crystal & space group & system & experimental value & theory & remark & result \\
\hline
ordered Cd$_{0.8}$Zn$_{0.2}$Te & Cm, no. 8 & - & Cd0.8Zn0.2Te (alloy, F-43m): optical gap 1.57 eV (300 K, transmission cut-on energy, optical transmission) & r²SCAN & - & computed largest eigenvalue gap in the neighborhood of the Fermi level 1.226 eV; computed HOMO-LUMO energy gap ΔE$_{HL}$ 1.226 eV \\
Hf$_{2}$Te$_{3}$ & R$\bar{3}$, no. 148 & - & - & PET-OMAD-S (machine-learned potential) & - & mean atomic volume 26.9 A^3/atom \\
PtCo$_{6}$Rh & P4/mmm, no. 123 & - & - & LDA & - & near-Fermi-level density of states (DOS, window half-width ≈ 0.4 eV) 1.454 states/eV per atom; degree of spin polarisation around E$_{F}$ -27.65 %; largest atomic spin magnetic moment 1.622 μ_B \\
Al$_{5}$Cr$_{2}$Hf & C2/m, no. 12 & Ti$_{Hf}$ center, 1 in 4 & - & r²SCAN & - & a-axis lattice constant 5.643 Å; unit-cell parameter b 5.646 Å; c-axis lattice parameter 8.387 Å; mean dopant–neighbour distance over the 12 closest atoms 2.851 Å; ΔV/V (per-atom volumes) 4.327 % \\
Sr$_{2}$B$_{2}$S$_{5}$ & P1, no. 1 & Ag$_{Sr}$ center (8-fold site), 1 in 8 & - & PBEsol & - & computed largest eigenvalue gap in the neighborhood of the Fermi level 1.933 eV; computed HOMO-LUMO energy gap ΔE$_{HL}$ 0.090 eV \\
Rh$_{2}$CrTe$_{4}$ & C2/m, no. 12 & (001) surface plane, 17.8 Å film & - & PBEsol+DMFT & - & computed E$_{gap}$ 0.00 eV \\
AlTa$_{3}$C$_{2}$ MAX phase & - & Li$_{Al}$ center, 1 in 8 & - & HSE06 & doubtful & substitutional energy 1.57 eV \\
Al$_{6}$Cu$_{3}$Rh & P3m1, no. 156 & In$_{Al}$ center (site 1 of 6), 1 in 18 & - & r²SCAN & - & a-axis lattice constant 4.153 Å; c-axis lattice parameter 10.05 Å; mean dopant–neighbour distance over the 11 closest atoms 2.851 Å; ΔV/V (per-atom volumes) 1.532 % \\
ordered Cd$_{0.5}$Zn$_{0.5}$SiAs$_{2}$ & I$\bar{4}$, no. 82 & Ag$_{Cd}$ center, 1 in 5 & - & r²SCAN & - & substitutional energy 1.27 eV \\
IrCoPbO6 & P312 & neutral O vacancy, 27-atom cell & - & r²SCAN+rVV10 & - & near-Fermi-level density of states (DOS, window half-width ≈ 0.4 eV) 0.411 states/eV per atom; degree of spin polarisation around E$_{F}$ -8.06 %; largest atomic spin magnetic moment 0.792 μ_B \\
Zn$_{7}$Ir$_{5}$Sr & C2, no. 5 & Au$_{Zn}$ center (next to 5 Ir, 1 Sr and 4 Zn), 1 in 14 & - & HSE06 & doubtful: it includes the strain energy of another functional's geometry & substitutional energy 0.62 eV \\
CrB-type WB & - & - & band gap 0 eV (a metal, no gap) & HSE06 & - & computed E$_{gap}$ 0.00 eV \\